Heusler GeMnNi2 | PBE | lattice constant a 5.807 Å | density 8.308 g/cm³ | mean distance to the nearest neighbour 2.515 Å | shortest distance from Ge to its first shell of neighbours 2.515 Å | longest distance from Ge to its first shell of neighbours 2.515 Å; vs experimental value: a = 5.822 Å (L2_1 Heusler, cubic, 300 K, x-ray diffraction)
titanium tungsten nickel silicide (TiWNi2Si4) (space group P2/m), pressurized to 4 GPa | PBE | lattice constant a 4.485 Å | lattice constant b 3.379 Å | lattice constant c 6.915 Å | density 7.312 g/cm³ | mean distance to the nearest neighbour 2.401 Å | shortest distance from Ni to its first shell of neighbours 2.336 Å
ordered Ba0.5Sr0.5Ga4 (space group C2/m), uniaxial strain ε = +1% along [100] | PBE | lattice constant a 11.87 Å | lattice constant b 4.614 Å | lattice constant c 9.028 Å | density 5.701 g/cm³ | mean distance to the nearest neighbour 2.806 Å | shortest distance from Ba to its first shell of neighbours 3.497 Å
Ca-In compound CaIn2 (space group P63/mmc), +1.2% (0001) biaxial strain | r2SCAN | lattice constant a 4.962 Å | lattice constant c 7.769 Å | density 5.407 g/cm³ | mean distance to the nearest neighbour 3.064 Å | shortest distance from Ca to its first shell of neighbours 3.261 Å | longest distance from Ca to its first shell of neighbours 3.885 Å; vs experimental value: unstrained CaIn2 (CaIn2 type, P63/mmc): a = 4.9, c = 7.75 Å
zirconium nickel arsenide (ZrNi4As2) (space group P42/mnm) | PBEsol | lattice constant a 6.992 Å | lattice constant c 3.718 Å | density 8.694 g/cm³ | mean distance to the nearest neighbour 2.396 Å | shortest distance from Zr to its first shell of neighbours 2.800 Å | longest distance from Zr to its first shell of neighbours 3.111 Å
B2Ba2CoO6 (space group C2/m) | PBE+U | lattice constant a 9.605 Å | lattice constant b 5.275 Å | lattice constant c 6.374 Å | β of the conventional cell 117.5 °; vs experimental value: a = 11.978, b = 5.326, c = 10.322 Å (single crystal, 296 K, single-crystal X-ray diffraction, on the paper's own axes)
barium scandium zirconium oxide (BaSc2ZrO6) (space group I-42m) | PBEsol | lattice constant a 5.593 Å | lattice constant c 8.154 Å | density 5.397 g/cm³ | mean distance to the nearest neighbour 2.140 Å
2H-CuInO2 | PBEsol | lattice constant a 3.310 Å | lattice constant c 11.54 Å | density 6.380 g/cm³ | mean distance to the nearest neighbour 1.915 Å | shortest distance from In to its first shell of neighbours 2.185 Å | longest distance from In to its first shell of neighbours 2.185 Å
magnesium tin antimonide (Mg14SnSb) (space group Amm2), -2.4% (001) biaxial strain | PBEsol | lattice constant a 9.841 Å | lattice constant b 6.632 Å | lattice constant c 10.81 Å | density 2.734 g/cm³ | mean distance to the nearest neighbour 3.066 Å | shortest distance from Sn to its first shell of neighbours 3.072 Å
W3Ge2Si4 (space group Cm), +0.75% biaxial strain in the (100) plane | r2SCAN | lattice constant a 12.12 Å | lattice constant b 4.633 Å | lattice constant c 4.615 Å | density 10.55 g/cm³ | mean distance to the nearest neighbour 2.608 Å | shortest distance from W to its first shell of neighbours 2.569 Å
Pb3ZrTi2O9 (space group Pm), +0.8% uniaxial strain along [001] | PBEsol | lattice constant a 5.778 Å | lattice constant b 3.954 Å | lattice constant c 9.008 Å | density 7.960 g/cm³ | mean distance to the nearest neighbour 2.019 Å | shortest distance from Ti to its first shell of neighbours 1.750 Å
Co3NiSi8 (space group Cmmm), +1% biaxial strain in the (001) plane | LDA | lattice constant a 7.576 Å | lattice constant b 10.70 Å | lattice constant c 3.707 Å | density 5.088 g/cm³ | mean distance to the nearest neighbour 2.292 Å | shortest distance from Co to its first shell of neighbours 2.288 Å